Computed values

HSE06 gives a Cs₂SnBr₄I₂(100) slab in I4/mmm (t_film = 7.9 Å) a calculated band gap of 2.37 eV. As measured, Cs2SnBr4I2 (alloy, Fm-3m) has a band gap of 1.63 eV (film, from diffuse reflectance spectra).

r²SCAN predicts that the (110) surface of Ag9Cu in P4/mmm (8.1 Å film) has a work function of 4.22 eV.

PBEsol gives the Hᵢ⁰ defect in Ba₂CuTeO₆ in I4/mmm (30-site supercell) a density of states within about 0.4 eV of the Fermi level of 0.165 states/eV per atom, a spin polarisation near the Fermi level of -59.63 %, a net spin moment of the cell of 1.968 μB and a largest spin moment on one atom of 0.480 μB.

optPBE-vdW predicts that a (110) slab of Ba-Sr-Ca compound Ba₂Sr₆Ca in C2/m (t_film = 10.8 Å) (remark: doubtful: it includes the strain energy of another functional's geometry) has a surface energy of 0.43 J/m².

BEEF-vdW predicts that the Ca-Ag-Au-Pb compound Ca₂AgAuPb₄ in P-4m2 (remark: doubtful: it includes the strain energy of another functional's geometry) has an energy of mixing from CaAgPb2 and CaAuPb2 in the P4/nmm structure of 0.052 meV/atom.

PBEsol gives a (110) slab of VNiGe (vanadium nickel germanide) in Pnma (t_film = 9.3 Å) a calculated band gap of 0.00 eV.

PBEsol gives In3SnBi in P21/m a volume of 27.1 Å³ per atom.

PBEsol gives an elemental silicon(110) slab in Ia-3 (H-terminated 9.3 Å slab) an ionization energy of 4.46 eV.

MEAM (force field) predicts that a (11-20) slab of Mn-Fe-Co-Ni compound MnFeCoNi in P3m1 (t_film = 7.3 Å) has a surface energy of 1.96 J/m².

r²SCAN predicts that a (001) slab of Ni-Cu compound Ni₂Cu in C2/c (t_film = 8.1 Å) has a work function of 4.90 eV.

PET-MAD-S 1.6 (machine-learned potential) predicts that Ba₄PoI₄ in C2/m has a volume of 47.4 Å³ per atom.

PET-OMAD-S (machine-learned potential) predicts that the Ba-Sr-Cd-Hg compound BaSrCdHg₃ in R3m has a formation energy of -0.43 eV per atom.